Simulation summary

formula, space group, system, experiment, method, remark, highest Γ-point phonon frequency [1/cm]
Fe-Ag-Al compound Fe2AgAl3, P4/mmm, -, -, PBEsol, without LO-TO splitting, 345
ordered Ca2Sn0.5Si0.5O4, Cmmm, -, -, PBEsol, without LO-TO splitting, 870
Ti4CoAu, P4/mmm, -, -, MACE-MPA-0 (machine-learned potential), without LO-TO splitting, 299
MnSc6TeSe, P-62m, -, -, MACE-MPA-0 (machine-learned potential), without LO-TO splitting, 245
AlB3N2As2, Pmm2, -, -, PET-MAD-S 1.6+D3(BJ) (machine-learned potential), without LO-TO splitting, 1145
ThFe2Si2, I4/mmm, "-3.6% uniaxial strain along [100], other dimensions held", -, PBEsol, without LO-TO splitting, 453
lithium ytterbium silver phosphide (LiYbAg2P2), P-3m1, -, -, PBEsol, without LO-TO splitting, 349
Ca-Pd-Sn compound CaPdSn6, P4/mmm, -, -, PET-OMAD-S (machine-learned potential), without LO-TO splitting, 148
cerium zinc nitride (Ce3ZnN), P4/mmm, -, -, SevenNet-0 (machine-learned potential), doubtful: it relaxed to a cell whose proportions differ from the given one's by over 8%; without LO-TO splitting, 432
Ta3TiC2Pb2, P3m1, -, -, HSEsol, without LO-TO splitting, 687
Fe-Pd-Pt compound FePd4Pt4, C2/m, -, -, EAM (force field), without LO-TO splitting, 215
Mg-Fe-Al compound Mg2Fe3Al, R-3m, -, -, PET-OMat-S (machine-learned potential), without LO-TO splitting, 405
hafnium molybdenum tantalum silicide (HfMoTa2Si4), Pmmm, -, -, HSE06, without LO-TO splitting, 403
hafnium aluminum carbide (Hf6Al2C), Fm-3m, -, -, SevenNet-0 (machine-learned potential), without LO-TO splitting, 440
Cr-Mo-Mn-Rh compound CrMoMn2Rh12, I4/mmm, -, -, PET-OMat-S (machine-learned potential), without LO-TO splitting, 238
Cu2SrSnSe4, I-42m, -, -, PET-MAD-S 1.6 (machine-learned potential), without LO-TO splitting, 239
TaCu2, Cmcm, -, -, PET-OMat-S (machine-learned potential), without LO-TO splitting, 205
Ni-Au-In-Bi compound NiAu2InBi, P3m1, -, -, MACE-MPA-0 (machine-learned potential), without LO-TO splitting, 162
Sn4GaS8, F-43m, -, -, HSE06, without LO-TO splitting, 316
lanthanum scandium indium nitride (La3Sc2In2N7), I4/mmm, -, -, PET-OMat-S (machine-learned potential), without LO-TO splitting, 623
C4H12F4O2Se2Sn2, P-1, -, -, rVV10, without LO-TO splitting, 3082
HfMnRhGe, F-43m, -, -, LDA, without LO-TO splitting, 246
CsSnBiBr6, P312, -, -, PET-OMat-S (machine-learned potential), without LO-TO splitting, 149
ordered Sr0.5Ca0.5NbO3, Pmn21, -, -, SevenNet-0 (machine-learned potential), without LO-TO splitting, 669
Cd-La-Y-Pd compound Cd4La3YPd8, R-3m, -, -, PET-OMat-S (machine-learned potential), without LO-TO splitting, 174
Cl, Cmce, under 6 GPa, "Cl (Cmce) at ambient pressure: highest zone-centre phonon 540 cm⁻¹ (15 K, Raman spectroscopy)", PET-OMat-S+D3(BJ) (machine-learned potential), without LO-TO splitting, 467
C8H4N2S2, P21/c, under 4 GPa, -, r2SCAN+D3(BJ), without LO-TO splitting, 3252
Lu2Si2O7, Fd-3m, -, -, PBEsol, without LO-TO splitting, 788
Cu2MnTeO6, R3, -, -, MACE-MPA-0 (machine-learned potential), without LO-TO splitting, 550
indium copper aluminum oxide (InCuAl2O4), P-6m2, -, -, MACE-MPA-0 (machine-learned potential), without LO-TO splitting, 723
MnFeCo2Pd4, Pmm2, -, -, SevenNet-0 (machine-learned potential), without LO-TO splitting, 221
calcium tin antimonide (CaSnSb2), I-42d, -, -, PBEsol, without LO-TO splitting, 196